First-principles data

At the DFT (PBE) level, CsCl-type MgLa (-3% biaxial strain in the (001) plane) shows a volume per atom of 30.4 Å³/atom. In the lab, unstrained MgLa (Pm-3m) shows a volume of 31.17 Å³/atom (diffraction).
At the DFT (PBEsol) level, cubic BaZrO3 [Pm-3m] (at 1.5 GPa) shows a theoretical smallest valence-to-conduction band gap at the same k-point of 3.340 eV. In experiments on BaZrO3 (cubic perovskite, Pm-3m) at ambient pressure, the smallest direct gap is 4.86 eV (UV-visible transmittance).
At the DFT-LDA level, wurtzite InP [P63mc] shows an elastic constant C33 of 140.5 GPa, an elastic constant C44 of 27.98 GPa, a νH of 0.296, an empirically predicted hardness HV of 5.126 GPa, an aggregate compressional wave velocity VP of 4.879 km/s and a polycrystalline transverse sound velocity of 2.627 km/s. Experiment gives InP (F-43m) a longitudinal speed of sound of 5.16 km/s and a transverse speed of sound of 3.08 km/s. Experiment gives InP (sphalerite, F-43m) a Knoop hardness of 535 kgf/mm² (H15 load). Experiment gives InP (zincblende, F-43m) a Poisson's ratio of 0.37 (single crystal, 300 K, stress and strain within (111) plane, derived from measured elastic constants, ultrasound velocity).
At the PET-MAD-S 1.6 (machine-learned potential) level, BaSr3Pb4 [Cm] (-1% biaxial strain in the (001) plane) shows a volume per atom of 37.7 Å³/atom.
According to DFT-LDA, h-boron nitride [P6₃/mmc] has a theoretical VBM–CBM gap of 3.35 eV. Measurements on it find a band gap of 6.4 eV (hexagonal, approximate).
According to DFT-LDA, HfSi2 [Fm-3m] has a density of states within about 0.2 eV of the Fermi energy of 0.762 states/eV per atom, a mean magnitude of the group velocity on the Fermi surface of 5.203 10⁵ m/s and a relative total energy (Fddd phase taken as zero) of 810.2 meV atom⁻¹.
According to r2SCAN meta-GGA, Ge5C3 [Pm] has an enthalpy of formation of 0.55 eV per atom.
At the DFT (PBEsol) level, Na5AgF6 [P2/m] (+2.4% uniaxial strain along [100]) shows a theoretical smallest valence-to-conduction band gap at the same k-point of 2.468 eV.
According to LAK, cadmium metaarsenate [P3̄1m] has a theoretical smallest valence-to-conduction band gap at the same k-point of 3.425 eV.
At the DFT (PBEsol) level, CsCl-type ruthenium monosilicide [Pm3̄m] (-3% uniaxial strain along [001]) shows a softest optical mode frequency at q = 0 (negative if unstable) of 252.4 1/cm.
At the DFT (PBE) level, Ta₃VO₁₀ [Pm] (+1% biaxial strain in the (001) plane) shows a volume per atom of 13.9 Å³/atom.
At the PET-OMAD-S (machine-learned potential) level, B2 TiRu [Pm3̄m] (-1.6% biaxial strain in the (001) plane) (remark: without LO-TO splitting) shows a top zone-centre optical mode of 229 1/cm.
According to DFT (PBE), K6O2BrI [P4/mmm] has an electron band mass of 0.33 m0.
At the HSE06@PBE level, PbSiO₄ [C222₁] shows a theoretical smallest valence-to-conduction band gap at the same k-point of 2.951 eV.
At the DFT (PBEsol) level, auricupride (AuCu₃) shows a density of states within about 0.2 eV of the Fermi energy of 0.256 states/eV per atom, a Hill-averaged shear modulus GH of 55.91 GPa, a Young's modulus (Voigt–Reuss–Hill average) of 151.1 GPa, an elastic constant C11 of 213.4 GPa, an elastic constant C12 of 147.9 GPa and an elastic constant C44 of 79.96 GPa. In experiments on it, the C11 is 190.7 GPa (fcc, single crystal, ordered), the C12 is 138.3 GPa (single crystal) and the C44 is 66.3 GPa (fcc, single crystal, ordered). In experiments on AuCu3 (fcc, Fm-3m), the Young's modulus is 114.74 GPa (polycrystal).
According to PBE+D3(BJ), ordered MgBr₀.₅Cl₁.₅ [P1̄] has an enthalpy of formation of -1.93 eV per atom.
According to vdW-DF-cx, ordered Cd₀.₅Zn₀.₅Se [R3m] (+2% biaxial strain in the (0001) plane, other dimensions held) has a theoretical smallest valence-to-conduction band gap at the same k-point of 0.751 eV. As measured, unstrained Cd0.5Zn0.5Se (alloy, F-43m) has a band gap of 2.1 eV (experimental value quoted from Adachi's 2009 compilation).
At the r2SCAN meta-GGA level, IrCo₃ [Pm3̄m] (on the lattice of TaCo3) (remark: doubtful) shows a softest optical mode frequency at q = 0 (negative if unstable) of 152.9 1/cm.
According to DFT (PBE), a 2D sheet of ordered GaTe₀.₅Se₀.₅ (remark: doubtful) has a VBM depth below vacuum of 5.59 eV.
At the PW91 level, Ti4Fe2O [C2/m] (remark: doubtful) shows a density of states within about 0.2 eV of the Fermi energy of 0.922 states/eV per atom.
According to DFT (PBEsol), ordered PdGe₀.₅Si₀.₅ [Pmn2₁] (+0.75% biaxial strain in the (001) plane) has a volume per atom of 15.3 Å³/atom.
At the DFT-LDA level, BiSb3Se3Te3 [R3m] (remark: doubtful: the gap is so narrow that the bands may be crossed or inverted) shows a theoretical VBM–CBM gap of 0.13 eV.
According to DFT-LDA, L10 iron platinum (+0.5% biaxial strain in the (001) plane) has a net magnetization of 1.53 μ_B/atom. As measured, unstrained FePt (P4/mmm) has a net moment of 1.7 μB/atom.
At the DFT (PBE) level, half-Heusler CePtBi (remark: doubtful) shows a density of states within about 0.2 eV of the Fermi energy of 2.451 states/eV per atom and a spin polarisation near the Fermi level of 91.40 %.